We ran r²SCAN on VCrGeC (space group P-3m1) and found that its log-log slope of magnetic moment versus volume is 1.22 and its bulk modulus B is 170 GPa.
We ran r²SCAN on Fe3Al2B2 (space group Cmmm) and found that its log-log slope of magnetic moment versus volume is 1.75 and its bulk modulus B is 169 GPa.
We ran r2SCAN+U on CrRhTiO6 (space group P42nm) and found that its log-log slope of magnetic moment versus volume is 1.41 and its bulk modulus B is 238 GPa.
When MgNb2Co2 (space group P4/mbm) is calculated with r²SCAN, the log-log slope of magnetic moment versus volume is 3.55 and the bulk modulus B is 146 GPa.
When NbVS4 (space group Cmm2) is calculated with r2SCAN+rVV10, the log-log slope of magnetic moment versus volume is 0.60 and the bulk modulus B is 34.3 GPa.
When La12Co6Cu (space group Im-3) is calculated with r²SCAN, the log-log slope of magnetic moment versus volume is 2.58 and the bulk modulus B is 35.1 GPa.
We ran r²SCAN on Ti2CoGa2 (space group I41/amd) and found that its log-log slope of magnetic moment versus volume is 3.58 and its bulk modulus B is 140 GPa.
We ran r²SCAN on Cr4GeSe8 (space group R-3m) and found that its log-log slope of magnetic moment versus volume is 0.33 and its bulk modulus B is 41.2 GPa.
We ran r²SCAN on Co2RuGa3 (space group P4/mmm) and found that its log-log slope of magnetic moment versus volume is 4.75 and its bulk modulus B is 179 GPa.
When Zr2Mn3Ir (space group R-3m) is calculated with r²SCAN, the log-log slope of magnetic moment versus volume is 1.43 and the bulk modulus B is 127 GPa.
When Ta4Fe3 (space group P6/mmm) is calculated with r²SCAN, the log-log slope of magnetic moment versus volume is 2.28 and the bulk modulus B is 198 GPa.
We ran r²SCAN on SrFe2Ge2 (space group C2/m) and found that its log-log slope of magnetic moment versus volume is 0.62 and its bulk modulus B is 67.2 GPa.
In experiments on FeGe (P6/mmm), the bulk modulus is 135 GPa (hexagonal kagome parent cell, single crystal, high-pressure single-crystal XRD). When hexagonal iron germanide is calculated with r²SCAN, the log-log slope of magnetic moment versus volume is 1.40 and the bulk modulus B is 115 GPa.
In the lab, CuMn2O4 (Fd-3m) shows a bulk modulus of 198 GPa. We ran r2SCAN+U on tetragonal spinel copper manganite and found that its log-log slope of magnetic moment versus volume is 0.52 and its bulk modulus B is 161 GPa.
When Sc7S (space group Cmcm) is calculated with r²SCAN, the log-log slope of magnetic moment versus volume is 0.97 and the bulk modulus B is 64.4 GPa.
We ran r²SCAN on Cr2Pd9Te (space group P4/mmm) and found that its log-log slope of magnetic moment versus volume is 0.52 and its bulk modulus B is 159 GPa.
We ran r²SCAN on NbMnRuGa (space group F-43m) and found that its log-log slope of magnetic moment versus volume is 0.86 and its bulk modulus B is 176 GPa.
When BaCa2MgPt (space group P4/mmm) is calculated with r²SCAN, the log-log slope of magnetic moment versus volume is 0.26 and the bulk modulus B is 32.3 GPa.
We ran r2SCAN+rVV10 on MnAu3Te4 (space group P-43m) and found that its log-log slope of magnetic moment versus volume is 0.10 and its bulk modulus B is 37.4 GPa.
When Ti2Cu3 (space group I4/mmm) is calculated with r²SCAN, the log-log slope of magnetic moment versus volume is 1.15 and the bulk modulus B is 147 GPa.
When Fe5SiB2 (space group I4/mcm) is calculated with r²SCAN, the log-log slope of magnetic moment versus volume is 0.88 and the bulk modulus B is 205 GPa.
We ran r²SCAN on low-temperature phase MnBi (space group P63/mmc) and found that its log-log slope of magnetic moment versus volume is 0.60 and its bulk modulus B is 47.9 GPa.
We ran r²SCAN on Sc6RhIn2 (space group P-62m) and found that its log-log slope of magnetic moment versus volume is -0.21 and its bulk modulus B is 73.3 GPa.
When MgTiNiIr (space group F-43m) is calculated with r²SCAN, the log-log slope of magnetic moment versus volume is 5.39 and the bulk modulus B is 170 GPa.